{"compound": "ordered In0.75Ga0.25As", "space_group": "P-43m, #215", "method": "PBE", "remark": "doubtful; without LO-TO splitting", "maximum zone-center phonon frequency (no LO-TO splitting) [1/cm]": 209}
{"compound": "NbTaZr2N4", "space_group": "P-6m2, #187", "method": "PBE", "remark": "without LO-TO splitting", "maximum zone-center phonon frequency (no LO-TO splitting) [1/cm]": 637}
{"compound": "BaZrO2Se", "space_group": "P4/mmm", "system": "at 10 GPa", "method": "r2SCAN", "remark": "without LO-TO splitting", "maximum zone-center phonon frequency (no LO-TO splitting) [1/cm]": 394}
{"compound": "Pb2SrZr3O9", "space_group": "P4/mmm", "method": "SevenNet-l3i5 (machine-learned potential)", "remark": "without LO-TO splitting", "maximum zone-center phonon frequency (no LO-TO splitting) [1/cm]": 733}
{"compound": "Bi2Sn6AuAg", "space_group": "C2, #5", "method": "MACE-MPA-0 (machine-learned potential)", "remark": "without LO-TO splitting", "maximum zone-center phonon frequency (no LO-TO splitting) [1/cm]": 118}
{"compound": "Nb2W", "space_group": "P-3m1, #164", "method": "PET-OMat-S (machine-learned potential)", "remark": "without LO-TO splitting", "maximum zone-center phonon frequency (no LO-TO splitting) [1/cm]": 206}
{"compound": "HgTe", "space_group": "P6422, #181", "method": "r2SCAN", "remark": "without LO-TO splitting", "maximum zone-center phonon frequency (no LO-TO splitting) [1/cm]": 143, "observed": "HgTe (zinc blende, F-43m): highest zone-centre phonon 116 cm⁻¹ (film, 1.5 K, resonant Raman scattering)"}
{"compound": "IrScAs", "space_group": "P-62m, #189", "method": "PET-MAD-S 1.6 (machine-learned potential)", "remark": "without LO-TO splitting", "maximum zone-center phonon frequency (no LO-TO splitting) [1/cm]": 269}
{"compound": "NaCl-type NaBr", "system": "ε_biax = -1.5% in the (111) plane", "method": "PBE", "remark": "without LO-TO splitting", "maximum zone-center phonon frequency (no LO-TO splitting) [1/cm]": 135, "observed": "NaBr (Fm-3m): highest zone-centre phonon 135 cm⁻¹ (film, far-infrared transmission)"}
{"compound": "GaInSSe", "system": "nanosheet, in-plane εxx = εyy = -1.5%", "method": "LDA", "remark": "without LO-TO splitting", "maximum zone-center phonon frequency (no LO-TO splitting) [1/cm]": 337}
{"compound": "H2MnO2", "system": "nanosheet, in-plane εxx = εyy = +1%", "method": "PBEsol", "remark": "without LO-TO splitting", "maximum zone-center phonon frequency (no LO-TO splitting) [1/cm]": 3733}
{"compound": "SnZrS4", "space_group": "P-4m2, #115", "method": "PBE", "remark": "without LO-TO splitting", "maximum zone-center phonon frequency (no LO-TO splitting) [1/cm]": 359}
{"compound": "ScBiAu2O4", "space_group": "P-3m1, #164", "method": "MACE-MPA-0 (machine-learned potential)", "remark": "without LO-TO splitting", "maximum zone-center phonon frequency (no LO-TO splitting) [1/cm]": 612}
{"compound": "ordered GaP0.2As0.8", "space_group": "I-4, #82", "method": "WC", "remark": "without LO-TO splitting", "maximum zone-center phonon frequency (no LO-TO splitting) [1/cm]": 355}
{"compound": "ZrS2", "system": "nanosheet", "method": "LDA", "remark": "without LO-TO splitting", "maximum zone-center phonon frequency (no LO-TO splitting) [1/cm]": 348}
{"compound": "KNbCl6", "space_group": "F-43m", "method": "SevenNet-l3i5+D3(BJ) (machine-learned potential)", "remark": "without LO-TO splitting", "maximum zone-center phonon frequency (no LO-TO splitting) [1/cm]": 360}
{"compound": "PtTiSi", "space_group": "F-43m, #216", "system": "ε_biax = -1.6% in the (001) plane", "method": "PBE", "remark": "without LO-TO splitting", "maximum zone-center phonon frequency (no LO-TO splitting) [1/cm]": 298}
{"compound": "rhombohedral Sb", "space_group": "R-3m, #166", "system": "ε_biax = -1% in the (0001) plane", "method": "PBE", "remark": "without LO-TO splitting", "maximum zone-center phonon frequency (no LO-TO splitting) [1/cm]": 147, "observed": "unstrained Sb (rhombohedral beta-phase (grey arsenic type), R-3m): highest zone-centre phonon 149.2 cm⁻¹ (Raman spectroscopy)"}
{"compound": "rock-salt CaSe", "space_group": "Fm-3m, #225", "system": "uniaxial strain ∥ [111]: +2.4%", "method": "PBEsol", "remark": "without LO-TO splitting", "maximum zone-center phonon frequency (no LO-TO splitting) [1/cm]": 179, "observed": "unstrained CaSe (Fm-3m): highest zone-centre phonon 168 cm⁻¹ (single crystal, infrared reflection)"}
{"compound": "cubic TiSrO3", "system": "uniaxial strain ∥ [111]: +1.2%", "method": "LDA", "remark": "without LO-TO splitting", "maximum zone-center phonon frequency (no LO-TO splitting) [1/cm]": 560, "observed": "unstrained TiSrO3 (cubic perovskite, Pm-3m): highest zone-centre phonon 544 cm⁻¹ (single crystal, 300 K, infrared ellipsometry)"}
{"compound": "NbTaCs2O6", "space_group": "Pmm2, #25", "method": "PBEsol", "remark": "without LO-TO splitting", "maximum zone-center phonon frequency (no LO-TO splitting) [1/cm]": 866}
{"compound": "Ti3W3Ru7", "space_group": "R3m", "method": "PET-OMat-S (machine-learned potential)", "remark": "without LO-TO splitting", "maximum zone-center phonon frequency (no LO-TO splitting) [1/cm]": 314}
{"compound": "Al2RuCo", "space_group": "P4/mmm, #123", "system": "uniaxial strain ∥ [001]: -3%", "method": "PBEsol", "remark": "without LO-TO splitting", "maximum zone-center phonon frequency (no LO-TO splitting) [1/cm]": 413}
{"compound": "ordered InP0.5Sb0.5", "space_group": "P-4m2, #115", "method": "PBE", "remark": "without LO-TO splitting", "maximum zone-center phonon frequency (no LO-TO splitting) [1/cm]": 262}
{"compound": "Ti2GeO6", "space_group": "C222", "system": "+1.2% uniaxial strain along [100]", "method": "PBEsol", "remark": "without LO-TO splitting", "maximum zone-center phonon frequency (no LO-TO splitting) [1/cm]": 994}
{"compound": "Mg2PtHg", "space_group": "P63/mmc", "method": "PET-OMAD-S (machine-learned potential)", "remark": "without LO-TO splitting", "maximum zone-center phonon frequency (no LO-TO splitting) [1/cm]": 330}
{"compound": "Fe8Co7Ni", "space_group": "P4/mmm", "method": "MACE-MPA-0 (machine-learned potential)", "remark": "without LO-TO splitting", "maximum zone-center phonon frequency (no LO-TO splitting) [1/cm]": 265}
{"compound": "AlInNSb", "space_group": "P3m1, #156", "system": "uniaxial strain ∥ [0001]: +1%", "method": "PET-OMat-S (machine-learned potential)", "remark": "without LO-TO splitting", "maximum zone-center phonon frequency (no LO-TO splitting) [1/cm]": 635}
{"compound": "AlLaS3", "space_group": "I-4m2, #119", "method": "PET-OMat-S+D3(BJ) (machine-learned potential)", "remark": "without LO-TO splitting", "maximum zone-center phonon frequency (no LO-TO splitting) [1/cm]": 411}
{"compound": "PdSnSb2", "space_group": "R3m", "method": "PBEsol", "remark": "without LO-TO splitting", "maximum zone-center phonon frequency (no LO-TO splitting) [1/cm]": 208}
{"compound": "ordered MnS0.5Se0.5", "space_group": "R-3m, #166", "system": "ε_biax = +4.5% in the (0001) plane, all other strains zero", "method": "SevenNet-0 (machine-learned potential)", "remark": "without LO-TO splitting", "maximum zone-center phonon frequency (no LO-TO splitting) [1/cm]": 225}
{"compound": "MoW2Si6", "space_group": "C2/m, #12", "system": "ε_biax = +1% in the (010) plane, all other strains zero", "method": "r2SCAN", "remark": "without LO-TO splitting", "maximum zone-center phonon frequency (no LO-TO splitting) [1/cm]": 436}